Simulation summary

According to GGA-PBEsol, FeAu3 (Pm-3m) (remark: not the ground state) has a magnetic moment of 0.8 μB/atom. When FeAu3 (alloy, Fm-3m) is measured, the saturation moment per atom is 0.725 μB.

At the SCAN level, ordered SrHf0.5Ti0.5O3 (Pmm2) shows an electron effective mass of 1.56 m_e.